DFT results

* Sc7Pt2Te2 (Imm2): r2SCAN+rVV10 (remark: the magnetic order is undecided) max. atomic moment 0.12 μ_B, saturation magnetisation μ_0M_s 0.03 T, absolute DOS spin polarization at EF 7 %
* Ni₃YGe₂ (P6/mmm, hexagonal): DFT-r2SCAN (remark: the magnetic order is undecided) max. atomic moment 0.25 μ_B, saturation magnetisation μ_0M_s 0.11 T, absolute DOS spin polarization at EF 10 %, FM stabilisation energy against the most favourable competing order 1 meV per magnetic atom
* ReSc₆O₁₂ (R3̄, rhombohedral): r2SCAN+rVV10 (remark: the magnetic order is undecided) max. atomic moment 0.45 μ_B, saturation magnetisation μ_0M_s 0.05 T, FM stabilisation energy against the most favourable competing order -1 meV per magnetic atom
* W₁₆Sr₇AsO₄₈ (P1, triclinic): r2SCAN+U max. atomic moment 0.46 μ_B, saturation magnetisation μ_0M_s 0.19 T, FM stabilisation energy against the most favourable competing order 5 meV per magnetic atom
* Ir₂YO₆ (P3̄1m, trigonal): DFT-r2SCAN max. atomic moment 0.63 μ_B, saturation magnetisation μ_0M_s 0.00 T, FM stabilisation energy against the most favourable competing order -9 meV per magnetic atom
* CuTi15S32 (Cm): DFT-r2SCAN (remark: the magnetic order is undecided) max. atomic moment 0.27 μ_B, saturation magnetisation μ_0M_s 0.01 T, FM stabilisation energy against the most favourable competing order 0.0 meV per magnetic atom
* NiCu8 (P-3m1): DFT-r2SCAN (remark: the magnetic order is undecided) max. atomic moment 0.42 μ_B, saturation magnetisation μ_0M_s 0.00 T, absolute DOS spin polarization at EF 0.00 %, FM stabilisation energy against the most favourable competing order -2 meV per magnetic atom
* Cu2IrO5 (C2/c): DFT-r2SCAN max. atomic moment 0.67 μ_B, saturation magnetisation μ_0M_s 0.00 T, absolute DOS spin polarization at EF 0.00 %, FM stabilisation energy against the most favourable competing order -36 meV per magnetic atom
* Ag8Cd16AuAl7O32 (C2): DFT-r2SCAN max. atomic moment 0.29 μ_B, saturation magnetisation μ_0M_s 0.00 T
* Pt₂MnSc (I4/mmm, tetragonal): DFT-r2SCAN max. atomic moment 4.20 μ_B, saturation magnetisation μ_0M_s 0.82 T, absolute DOS spin polarization at EF 10 %, FM stabilisation energy against the most favourable competing order 24 meV per magnetic atom
* cupromolybdite (Mo₂Cu₃O₉): r2SCAN+U max. atomic moment 0.73 μ_B, saturation magnetisation μ_0M_s 0.00 T, FM stabilisation energy against the most favourable competing order -10 meV per magnetic atom; vs measured: ordered moment = 0.74 μB (for Cu, the largest of the copper sites' moments, at 1.6 K, by neutron diffraction, on a powder)
* Ru₄V₃Si (Im3̄m, cubic): DFT-r2SCAN max. atomic moment 0.95 μ_B, saturation magnetisation μ_0M_s 0.28 T, absolute DOS spin polarization at EF 78 %, FM stabilisation energy against the most favourable competing order 35 meV per magnetic atom
* Al₂MnSi (P6₃/mmc, hexagonal): r2SCAN+rVV10 max. atomic moment 0.76 μ_B, saturation magnetisation μ_0M_s 0.00 T, absolute DOS spin polarization at EF 0.00 %, FM stabilisation energy against the most favourable competing order -10 meV per magnetic atom
* FeLaGe₃ (I4mm, tetragonal): DFT-r2SCAN max. atomic moment 1.71 μ_B, saturation magnetisation μ_0M_s 0.14 T, absolute DOS spin polarization at EF 6 %, FM stabilisation energy against the most favourable competing order 47 meV per magnetic atom
* Rh₂MnSc (P4/mmm, tetragonal): DFT-r2SCAN max. atomic moment 3.97 μ_B, saturation magnetisation μ_0M_s 0.86 T, absolute DOS spin polarization at EF 17 %, FM stabilisation energy against the most favourable competing order 46 meV per magnetic atom
* ilmenite-type MnSnO3 (R-3): r2SCANh max. atomic moment 4.20 μ_B, saturation magnetisation μ_0M_s 0.00 T, FM stabilisation energy against the most favourable competing order -15 meV per magnetic atom